| Formula | Space group | Case | Method | Result | observed |
|---|---|---|---|---|---|
| SnZrSe2Te2 | Cm | biaxial ε∥ = -1.2%, (100) plane | r2SCAN+D3(BJ) | maximum first-shell bond length around zirconium 2.972 Å; perpendicular strain ε⊥ along the (100) normal 0.845 % | - |
| PbGe3 | P-4m2 | biaxial ε∥ = +0.5%, (110) plane | hybrid DFT (HSE06) | calculated VBM–CBM gap 0.0 eV | - |
| molybdenum trioxide-II | - | biaxial ε∥ = -0.5%, (001) plane | r2SCAN+rVV10 | cell parameter a 3.882 Å; b 3.668 Å; lattice constant c 7.084 Å; crystallographic density Dx 4.873 g/cm^3; mean nearest-neighbour distance 1.758 Å; shortest Mo–X distance (X in the first shell) 1.674 Å | MoO3 (P21/m): a = 3.954, b = 3.687, c = 7.095 Å (on the paper's own axes); unstrained MoO3 (orthorhombic, Pnma): density 4.692 g/cm³ |
| ReTe2 (rhenium ditelluride) | P-3m1 | - | r2SCAN+rVV10 | N(E) within ~0.2 eV of EF 0.588 states/eV per atom; average Fermi velocity 4.723 10⁵ m/s; spin polarization P close to the Fermi level 13.13 %; highest spin moment of any atom 1.577 Bohr magnetons; energy difference ΔE with respect to the trigonal prismatic 2H phase 74.11 meV/atom | - |
| La2Ag3AlSn4 | P-4m2 | - | PET-OMAD-S (machine-learned potential) | formation energy from the elements -0.4 eV per atom | - |
| Ag2CdGeS3Te | P1 | - | DFT-PBEsol | volume per atom 24 Å³ per atom | - |
| ZnTe | P4/nmm | - | hybrid DFT (HSE06) | calculated VBM–CBM gap 1.1 eV | ZnTe (F-43m): band gap 2.26 eV (bulk) |
| Hg2SnGeP4 | I-4 | - | TASK | average electron effective mass 0.06 m₀ | - |